{"compound": "lithium calcium orthosilicate", "space_group": "No. 121", "system": "compare: mixture", "method": "RPBE", "volume calculated with the RPBE functional [A^3/atom]": 11.14, "RPBE enthalpy of formation ΔH_f at 0 K [eV atom⁻¹]": -2.525, "experimental value": "volume 10.33 Å³/atom (diffraction)"}
{"compound": "Ra2ScPaO6", "space_group": "Fm-3m", "method": "DFT (PBE)", "net magnetization [μB per atom]": 0.00}
{"compound": "Mn2CrCl6", "space_group": "No. 58", "method": "r2SCAN+U", "average AM spin splitting [eV]": 0.106}
{"compound": "quartz-type BPO4", "space_group": "P3121", "method": "DFT (r2SCAN)", "net magnetization [μB per atom]": 0.00}
{"compound": "LiFeSe2", "space_group": "No. 122", "method": "DFT (r2SCAN)", "E_f [eV atom⁻¹]": -0.79}
{"compound": "sodium hexafluorogallate", "space_group": "No. 148", "method": "r2SCAN+rVV10", "V/N [A^3/atom]": 12.3}
{"compound": "Ni3Bi2Se2", "space_group": "No. 167", "method": "DFT (r2SCAN)", "density [g cm⁻³]": 9.25, "energy relative to competing phases [meV per atom]": 79, "cohesive energy (E_coh) [eV atom⁻¹]": 3.52, "total DOS at the Fermi energy [per eV per atom]": 0.42, "experimental value": "Ni3Bi2Se2 (Bi2Ni3S2 type (parkerite), C2/m): density 9.21 g/cm³ (single crystal, X-ray density, X-ray diffraction)"}
{"compound": "Li2Ba2ZnAs4", "space_group": "No. 72", "method": "r2SCAN+rVV10", "net magnetization [μB per atom]": 0.00}